crystal & space group & system & functional & remark & volume [Å³ per atom] & experimental value \\
\hline
orthorhombic ScYAl2O6 & Imm2 & - & MACE-MPA-0 (machine-learned potential) & - & 10.1 & - \\
trigonal Pb3C2Ge & P3m1 & - & r2SCAN meta-GGA & - & 22.8 & - \\
rhombohedral YGa3O6 & R3 & - & GGA-PBE & - & 11.1 & - \\
γ-TiCu & - & uniaxial strain ε = -0.8% along [100] & EAM (force field) & - & 14.8 & unstrained TiCu (P4/nmm): volume 14.22 Å³/atom (diffraction) \\
4H-Ge & P63/mmc & - & GGA-PBEsol & - & 22.8 & Ge (Fd-3m): volume 22.64 Å³/atom (298 K, diffraction) \\
rhombohedral ordered SnS0.5Se0.5 & R-3m & - & MACE-MPA-0 (machine-learned potential) & - & 26.4 & - \\
tetragonal PbLaScO4 & I4mm & - & GGA-PBEsol & - & 14.5 & - \\
La2CoSnO6 & Fm-3m & at 2.5 GPa & PET-OMat-S (machine-learned potential) & - & 13.0 & - \\
orthorhombic LiHTe & Pmc21 & - & PBE+D3(BJ) & - & 21.5 & - \\
Pd2CoNiO4 & P2/m & -1.5% uniaxial strain along [001] & GGA-PBEsol & - & 10.2 & - \\
tetragonal LaIrSi3 & I4mm & - & GGA-PBE & - & 18.3 & volume 18.04 Å³/atom (diffraction) \\
monoclinic TiV2NbS8 & Pm & - & PW91 & doubtful & 20.7 & - \\